Computed values

At the GGA-PBE level, NbMnAs (Pnma) shows a K0 of 170 GPa.

At the r²SCAN level, Ta3O4 (P-31m) shows a net magnetic moment μ of 0.00 μ_B/atom.

According to HSE, RuTa2S4 (Pnnm) has a theoretical band gap of 0.00 eV.

According to r²SCAN+U+rVV10, KNaMn2O4 (Pmn2_1) has a maximum atomic magnetic moment μ_max of 3.30 μB, a saturation magnetic polarisation Js of 0.00 T and an energetic preference for ferromagnetism over the lowest-lying alternative ordering of -61.8 meV per magnetic atom.

At the r²SCAN level, Na2ZnF6 (Fm-3m) shows a formation enthalpy of -2.11 eV/atom.

At the r²SCAN level, YMgAl (F-43m) shows a V/N of 27.0 Å³/atom.

According to r²SCAN, BaSc2OF6 (P4/mbm) has a modulus of rigidity (G) of 40 GPa and a modulus of elasticity in tension of 106 GPa.

According to r²SCAN, BaRu2S2 (I4/mmm) has a net magnetic moment μ of 0.00 μ_B/atom.

According to DD-RSH-CAM with spin-orbit coupling, Ba2TiSnO6 (Fm-3m) has a theoretical smallest vertical gap relative to the band gap Eg, both from DD-RSH-CAM of 0.06 eV.

According to r²SCAN, CaP2N4 (Ama2) has a V/N of 11.5 Å³/atom.

At the r²SCAN level, YbZnGe (P6_3/mmc) shows a K0 of 60 GPa.

At the r²SCAN level, Ca3SiH2 (Cmcm) shows a crystal density of 2.05 g/cc, a formation energy with respect to competing phases of 25 meV per atom and an E_coh of 3.18 eV/atom.

According to r²SCAN, LiCrTi2O6 (R3) has a crystal density of 4.21 g/cc and a formation energy with respect to competing phases of 12 meV per atom.

At the r²SCAN level, Rb2HfZr3O9 (R-3m) shows a V/N of 15.5 Å³/atom.

According to r²SCAN, Na2CrAs (Cmcm) has a formation enthalpy of -0.29 eV/atom.

At the r²SCAN level, ScMnCo4 (Cmmm) shows a net magnetic moment μ of 1.60 μ_B/atom.

According to r²SCAN, LaCoNi4 (P-6m2) has a net magnetic moment μ of 0.51 μ_B/atom.

At the r²SCAN level, PO2Cl3 (P21) shows a theoretical band gap of 4.02 eV.

According to r²SCAN+rVV10, LiMnP (P4_2/mmc) has a net magnetic moment μ of 0.00 μ_B/atom.

At the r²SCAN+U level, delafossite silver chromium dioxide (R-3m) shows a V/N of 12.0 Å³/atom. Experimentally, AgCrO2 (R-3m) has a volume of 11.90 Å³/atom (diffraction).

According to r²SCAN, Nb3As7 (Im-3m) has a V/N of 18.9 Å³/atom.

At the GGA-PBE level, CaTiF5 (C2/c) shows a net magnetic moment μ of 0.14 μ_B/atom.

According to r²SCAN, Co(OH)2 (C2/m) has a formation enthalpy of -1.05 eV/atom. Experimentally, Co(OH)2 (P-3m1) has a formation enthalpy of -548.9 kJ/mol, or -1.138 eV/atom (293 K).

According to an optimally tuned hybrid (PBE-based, with a spin-orbit correction), ZnSO4 (I-4) has a theoretical band gap indirectness (E_dir − Eg) from the optimally tuned hybrid of 0.53 eV.

At the GGA-PBE level, TmNi4B (P6/mmm) (remark: 4f levels left out) shows a theoretical band gap of 0.00 eV.

At the r²SCAN level, CsNiScTe3 (Cmcm) shows a crystal density of 5.15 g/cc, an E_coh of 3.70 eV/atom and a density of states at the Fermi energy of 0.228 per eV per atom.

According to GGA-PBE, PbAl2O4 (Amm2) has a V/N of 14.2 Å³/atom. As measured, PbAl2O4 (P1) has a volume of 14.14 Å³/atom (diffraction).

At the r²SCAN level, NaTlZn2S4 (R-3m) shows a formation enthalpy of -0.80 eV/atom.

According to GGA-PBEsol, NaRh2O4H (P-3m1) has a formation enthalpy of -1.05 eV/atom.

According to GGA-PBE, TlFe(SeO3)2 (R3) has a theoretical smallest direct gap of 0.81 eV.

According to r²SCAN+U, LaNiO2 (C2/m) has a maximum atomic magnetic moment μ_max of 0.92 μB, a saturation magnetic polarisation Js of 0.00 T and an energetic preference for ferromagnetism over the lowest-lying alternative ordering of -2.6 meV per magnetic atom.

At the r²SCAN level, CrTh2N3 (Immm) shows a V/N of 14.6 Å³/atom.